DFT results

InMoO₃ in P-1, no. 2; r2SCAN+U; enthalpy of formation: -1.72 eV per atom
Tl₂Hg₃Te₄ in C2/c, no. 15; Boltzmann equation in r2SCAN+rVV10; mean phonon Γ/ω at 300 K (r2SCAN BTE): 8.83 %
YGa₃ in Pm-3m, no. 221; r2SCAN; net magnetization: 0.00 Bohr magnetons per atom
TaZn₂Ga in P4/mmm, no. 123; r2SCAN; hyperbolic bandwidth: 0.00 eV; C*: 5; L*: 74; red–green coordinate a*: -3; b*: -4; minimum plasma energy over polarizations: 5.17 eV
CdGeO₃ in C2/c, no. 15; r2SCAN; theoretical minimum direct band gap: 2.32 eV
Y4GeTe3 in Cmmm; r2SCAN, with independent particles; film extinction coefficient at 365 nm: 1.17; n (film, λ = 365 nm): 2.71
stannite Cu₂HgGeS₄; r2SCAN; r2SCAN BTE lattice thermal conductivity along c at 300 K: 1.18 W m⁻¹ K⁻¹
Cu₆CdFe₂Sn₃S₁₂ in I-4, no. 82, temperature: 300, mass of: Cd, mass: 65.4; Boltzmann equation in r2SCAN, with Cd's mass set to 65.4 (remark: without scattering by spins); κ_L along b at 300 K (r2SCAN, phonon BTE, modified mass for one element): 6.43 W m⁻¹ K⁻¹; κ_ph ∥ c (300 K, phonon BTE, DFT-r2SCAN, modified mass for one element): 5.36 W m⁻¹ K⁻¹
L12 ScAl₃; phonons alone in r2SCAN, at 300 K; electronic mean free path ℓ at T = 300 K calculated with r²SCAN: 22.6 nm
LiMg₃Ga₃ in C2/m, no. 12; r2SCAN; majority-minus-minority spin polarisation of the current: 0.00 %; lowest plasma frequency ω_p along any direction: 4.12 eV; ω_p (maximum over directions): 5.53 eV; ρλ product: 18.8 10⁻¹⁶ Ω m²; minimum ρλ over the transport axes: 15.0 10⁻¹⁶ Ω m²; worst-axis ρλ product: 24.2 10⁻¹⁶ Ω m²
Sc₂Fe₃Ga in R-3m, no. 166; r2SCAN; cell volume per atom: 15.2 Å3/atom
MnSn₂O₆(110) surface in Pbcn, no. 60; r2SCAN+U; surface energy σ: 1.63 J/m^2
HgZnS₂ in R3m, no. 160; Boltzmann equation in r2SCAN+rVV10; proportion of κ_L due to wave-like phonon tunnelling at 300 K (Boltzmann equation, r2SCAN): 7.40 %; ratio of κ_L in the most conductive direction to that in the least conductive at 300 K (Boltzmann transport, r²SCAN): 2.07; lowest directional κ_L at 300 K (r2SCAN, phonon BTE): 0.88 W m⁻¹ K⁻¹; mean phonon Γ/ω at 300 K (r2SCAN BTE): 5.52 %; r²SCAN+rVV10 κ_l,avg at T = 300 K: 1.51 W m⁻¹ K⁻¹
Cu₂CdSiTe₂S₂ in C2, no. 5; r2SCAN's bands fitted to HSE06's (with spin-orbit coupling); E_g of the adopted band structure in HSE06 with spin-orbit interaction: 1.58 eV
Er₃B₅O₁₂(001) surface in Pmna, no. 53; r2SCAN (remark: 4f levels left out); valence band maximum below the vacuum level: 6.05 eV
PbCu2O2 in C2/c; r2SCAN; mass per unit volume: 8.09 g cm⁻³; E_hull (compound itself excluded from the hull): 15 meV per atom; energy of cohesion: 4.05 eV per atom
Mg₂Ga₂TeS₄ in P-3m1, no. 164; rev-vdW-DF2; enthalpy of formation: -0.90 eV per atom
Ba₂CdAs₂ in Cmc2₁, no. 36; HSE06+D3; enthalpy of formation: -1.13 eV per atom
TiTaMo in I4mm, no. 107; r2SCAN+rVV10, for the best-conducting or the mean polarisation (remark: above a zero of ε1 at 1.44 eV that is too damped to count); ħω_p of the lowest plasmon (most conductive polarisation or polarisation average): 14.43 eV
Li₂Ga₇ in R3m, no. 160; r2SCAN; mass per unit volume: 4.91 g cm⁻³; E_hull (compound itself excluded from the hull): -27 meV per atom; energy of cohesion: 2.79 eV per atom
Zr₂TaC₂ in C2/c, no. 15; r2SCAN; enthalpy of formation: -0.81 eV per atom
alpha-Sr2CrO4 in I4/mmm; Meep, on r2SCAN; wire-grid PER at 248 nm: 9.6 dB; TM transmittance of the wire-grid polarizer at 248 nm: 59 %
L10 MnPt(112) surface; r2SCAN; surface energy σ: 2.07 J/m^2
calcite-type InBO₃ in R-3c, no. 167; HSE06; theoretical minimum direct band gap: 5.28 eV; theoretical E_g (with SOC): 4.79 eV [measured: band gap 5.4 eV (powder)]
V5Si3 in I4/mcm; r2SCAN, from the Fermi surface; mean plasma frequency: 1.99 eV [measured: plasma energy 2.9 eV (Drude fit to optical constants)]
CoNiGa₂(110) surface in P4/mmm, no. 123; r2SCAN; surface energy σ: 1.40 J/m^2
Na₂ZnGeO₄ in Pc, no. 7; r2SCANh; theoretical minimum direct band gap: 4.35 eV; theoretical E_g (with SOC): 4.26 eV; mass per unit volume: 3.92 g cm⁻³; E_hull (compound itself excluded from the hull): -21 meV per atom
Cs₂PdCl₆ in Fm-3m, no. 225; r2SCAN+rVV10; mass per unit volume: 3.75 g cm⁻³; E_hull (compound itself excluded from the hull): -76 meV per atom; energy of cohesion: 3.07 eV per atom
Mn₃Ru₁₃ in Amm2, no. 38; r2SCAN; bulk elastic modulus: 253 GPa
Ba₃Sc₄O₉ in R-3m, no. 166; PBE0, of the electrons alone, at long wavelengths; birefringence Δn: 0.048; refractive index n: 2.001
Na₄Sc₃InSi₈O₂₄ in P2, no. 3; r2SCAN; mass per unit volume: 3.44 g cm⁻³; E_hull (compound itself excluded from the hull): 1 meV per atom; energy of cohesion: 6.14 eV per atom
CaCu₆In₆(112) surface in Immm, no. 71; r2SCAN; surface energy σ: 0.96 J/m^2